Calculations on GaInP2 (space group Pmn21, No. 31) (Pm order with 50% unlike pairs) with GGA-PBE yield a mean atomic volume of 23.5 Å^3/atom. Calculations on Al2Ta3Nb3 (space group Pmm2, No. 25) with GGA-PBE yield an E_f of -0.15 eV atom⁻¹. With GGA-PBE, we obtain for Bi4Co6Li (space group P-6m2, No. 187) a net spin moment of 0.40 μB per atom. With HSE, we obtain for NaBiTi2O6 (space group P4/mmm) a calculated smallest valence-to-conduction band gap at the same k-point of 3.775 eV. As measured, Bi0.5Na0.5TiO3 (rhombohedral perovskite, R3c) has a band gap of 3.3 eV. With GGA-PBEsol, we obtain for lithium metathioborate (space group I-42d, No. 122) a conduction-band effective mass of 0.42 mₑ. With GGA-PBEsol, we obtain for an ultrathin sheet of Pt3HfSe8 (+0.8% biaxial strain in its plane) a total energy per atom referenced to zero strain of 0.957 meV atom⁻¹ and an average in-plane stress (tensile positive) of 0.616 N/m. Calculations on Zn3Cd2Mg3S8 (space group Cmm2, No. 35) with PBE0@PBE yield a calculated smallest valence-to-conduction band gap at the same k-point of 3.978 eV. With GGA-PBEsol, we obtain for GeSi2O6 (space group C222, No. 21) (at 6 GPa) a calculated smallest valence-to-conduction band gap at the same k-point of 4.832 eV. With r²SCAN, we obtain for TiMoTa2Si4 (space group Pmm2, No. 25) a mean atomic volume of 15.3 Å^3/atom. With GGA-PBE, we obtain for TiSTe (space group P63mc) (on the lattice of MoSTe) a D(E) averaged from about 0.2 eV below to about 0.2 eV above EF of 1.016 states/eV per atom. Calculations on TiZrN2 (space group R-3m, No. 166) with GGA-PBE (remark: doubtful: it includes the strain energy of another functional's geometry) yield an E_f of -1.70 eV atom⁻¹. Calculations on Al2GaAs3 (space group I-4m2, No. 119) with GGA-PBEsol yield a calculated smallest valence-to-conduction band gap at the same k-point of 1.216 eV.